Calculated properties

At the r2SCAN+rVV10 level, Li2Ti6Zn (space group I4/mmm) shows an enthalpy of formation of 0.08 eV/atom.
At the r2SCAN level, Pd5SnSi (space group P4/mmm) shows an enthalpy of formation of -0.61 eV/atom.
According to r2SCAN, L12 LaSn3 has an enthalpy of formation of -0.56 eV/atom. In the lab, it shows a formation enthalpy of -242.8 kJ/mol (powder, direct calorimetry).
According to r2SCAN+rVV10, Zn2GaAl (space group R-3m) has an enthalpy of formation of 0.06 eV/atom.
At the r2SCAN+rVV10 level, GaVO2(OH)2 (space group C2/m) shows an enthalpy of formation of -1.91 eV/atom.
According to r2SCAN+rVV10, MgAl2 (space group P4/nmm) has an enthalpy of formation of 0.04 eV/atom.
According to r2SCAN, SrTeO3 (space group Pbca) has an enthalpy of formation of -2.04 eV/atom.
At the r2SCAN level, Sc2S3 (space group C2/m) shows an enthalpy of formation of -2.16 eV/atom. When Sc2S3 (Fddd) is measured, the formation enthalpy is -1171.5 kJ/mol, or -2.4284 eV/atom (298 K).
According to HSE06, CaZnSi7P2 (space group R3m) has an enthalpy of formation of -0.17 eV/atom.
At the r2SCAN+rVV10 level, Na2GeBrCl3 (space group Cm) shows an enthalpy of formation of -1.53 eV/atom.
According to r2SCAN+rVV10, BaPd3Hf4O12 (space group Im-3) has an enthalpy of formation of -2.74 eV/atom.
At the r2SCAN level, Li3MgPd4Be16 (space group P-43m) shows an enthalpy of formation of -0.30 eV/atom.
According to r2SCAN, LiCaN (space group P213) (no spin) has an enthalpy of formation of -0.77 eV/atom. As measured, LiCaN (Pnma) has a formation enthalpy of -217 kJ/mol (powder, high-temperature oxide melt drop solution calorimetry).
At the PBEsol level, TiV4C (space group I4/mmm) shows an enthalpy of formation of -0.30 eV/atom.
According to r2SCAN+rVV10, V(OH)F (space group R3m) has an enthalpy of formation of -2.12 eV/atom.
At the PBEsol level, LaWB4 (space group Pbam) shows an enthalpy of formation of -0.50 eV/atom.